Calculations on Ti3Sn (Pm-3m) with SCAN yield a computed band gap of 0.00 eV.
Calculations on hcp Rh (P63/mmc) with DFT-PBE yield a ⟨vF⟩ of 3.879 10⁵ m/s, a VRH shear modulus G of 102.2 GPa, a Hill-averaged Young's modulus of 270.2 GPa, an elastic stiffness coefficient c11 of 419.3 GPa, an elastic stiffness coefficient c12 of 156.3 GPa and an elastic stiffness coefficient c13 of 172.5 GPa. Experimentally, Rh (Fm-3m) has a shear modulus of 150 GPa (298 K) and a Young's modulus of 386 GPa (293 K, 99% purity).
Calculations on Ta2O5 (I4/mmm) with PBE0@PBE yield a computed band gap of 4.13 eV. In the lab, Ta2O5 (phase not stated) shows a band gap of 4.1 eV (approximate value).
Calculations on SrHfO3 (P4/mbm) with DFT-r2SCAN yield a volume per atom of 13.6 Å3/atom.
Calculations on Y2Sc3InN6 (Cm) ((001)-plane biaxial strain: -2.4%) with DFT-PBE yield a maximum first-shell bond length around scandium of 2.308 Å and a relative change in the (001) interplanar spacing of 1.386 %.
With DFT-PBE, we obtain for ZrV2 (Fd-3m) (using the ZrMn2 cell parameters) a density of electronic states g(E) within roughly 0.2 eV on either side of the Fermi level of 1.341 states/eV per atom.
With DFT-PBEsol, we obtain for a 2D slab of Zr4S5Se3 (+1.6% equibiaxial in-plane strain) (remark: doubtful) an average electron effective mass of 0.47 m0.
With PBE+D3(BJ), we obtain for CuSiO3 (Pmn21) (at a pressure of 1 GPa) a unit-cell parameter a of 2.843 Å, a cell length c of 9.516 Å, a density of 3.913 g/cc, a mean nearest-neighbour distance of 1.665 Å, a shortest bond length from Cu to its first coordination sphere of 1.803 Å and a maximum first-shell bond length around copper of 1.859 Å.
Calculations on fluorite SiO2 with BKS (force field) yield a ΔE (vs. P3121 phase) of 806.5 meV per atom.
With MACE-MPA-0 (machine-learned potential), we obtain for Sc2TiBiO6 (R3) (+0.8% biaxial strain in the (11-20) plane) a volume per atom of 12.8 Å3/atom.
Calculations on a sheet of In8Te2Se5S (+3% uniaxial strain in its plane, at right angles to a shortest lattice vector) with HSE06@PBE yield a computed lowest direct bandgap of 2.012 eV.
With DFT-PBEsol, we obtain for RbLiTa2O6 (R32) (using the KLiTa2O6 cell parameters) an average electron effective mass of 0.47 m0.
Calculations on Ba2TiMoO6 (Fm-3m) with DFT-r2SCAN yield a density of electronic states g(E) within roughly 0.2 eV on either side of the Fermi level of 0.355 states/eV per atom.
With SevenNet-l3i5 (machine-learned potential), we obtain for CuFeV2O7 (C2) (+2.4% biaxial strain in the (010) plane) an E_strained − E_unstrained of 5.422 meV per atom and a direction-averaged in-plane stress σip (positive for tension) of 2.918 GPa.
With DFT-PBE, we obtain for NaLiTaVO6 (R3) an average electron effective mass of 2.42 m0.
Calculations on SnGe3 (P-3m1) ((0001)-plane biaxial strain: +1.5%) with DFT-PBE (remark: without LO-TO splitting) yield a highest optical phonon frequency at Γ of 254 cm⁻¹.
With WC, we obtain for a 2D slab of GeS an average electron effective mass of 0.17 m0.
With DFT-PBEsol, we obtain for Sc2AlN3 (P-3m1) (uniaxially strained by -1% along [11-20]) a mean lateral strain ε_lat of 0.224 %.
Calculations on CdZn3S4 (P3m1) with HSE06@PBE yield a computed band gap of 2.68 eV. Measurements on Cd0.25Zn0.75S (alloy, P63mc) find a band gap of 3.2 eV (film, optical absorption).
With DFT (LDA), we obtain for WHfSe2Te2 (P-6m2) (remark: doubtful: it includes the strain energy of another functional's geometry) an E_f of -0.51 eV atom⁻¹.
With PBE+U, we obtain for K2CoC2O6 (Fdd2) a volume per atom of 15.6 Å3/atom.
Calculations on PdNi (R-3m) with WC yield a magnetic moment per atom of 0.53 μ_B/atom.
With DFT-PBE, we obtain for WMo2 (P-3m1) (+2.4% uniaxial deformation along [0001], cell otherwise fixed) a density of electronic states g(E) within roughly 0.2 eV on either side of the Fermi level of 0.555 states/eV per atom and a ⟨vF⟩ of 7.548 10⁵ m/s.
Calculations on LiLa4CuO8 (Cmmm) (+2.4% uniaxial strain along [100]) with revPBE+D3 yield a computed lowest direct bandgap of 0.775 eV.
With DFT-PBE, we obtain for Y3Sc2AlN6 (P3m1) (+2.4% uniaxial deformation along [11-20], cell otherwise fixed) (remark: doubtful: the gap is so narrow that the bands may be inverted) a harmonic average of the effective mass of holes over crystal directions of 0.396 m0.
Calculations on ZrGeSi2O8 (C2) (-4.5% biaxial strain in the (100) plane) with GLLB-SC (remark: doubtful) yield a harmonic average of the effective mass of holes over crystal directions of 3.754 m0.
Calculations on NbRuN2Br2 (P-6m2) with DFT-PBEsol yield an E_f of 0.02 eV atom⁻¹.
Calculations on InAu2Sb3 (Imm2) with PET-MAD-S 1.6 (machine-learned potential) yield a lowest q = 0 optical phonon frequency ν_opt (minus sign if imaginary) of 28.77 cm⁻¹.
With DFT-PBE, we obtain for SrTi2ZrO6 (P4/mmm) (at a pressure of 12 GPa) a density of electronic states g(E) within roughly 0.2 eV on either side of the Fermi level of 0.477 states/eV per atom.
Calculations on Ti3SeS2 (P-6m2) (uniaxially strained by -1% along [0001]) with DFT-PBE (remark: doubtful) yield a density of electronic states g(E) within roughly 0.2 eV on either side of the Fermi level of 0.234 states/eV per atom.
With DFT-PBEsol, we obtain for Cd3Zn5 (Pmm2) (at a pressure of 3 GPa) a volume per atom of 16.1 Å3/atom.
With DFT (LDA), we obtain for In3Ga2AlP6 (Cm) a shortest bond length from Al to its first coordination sphere of 2.354 Å and a maximum first-shell bond length around aluminum of 2.417 Å.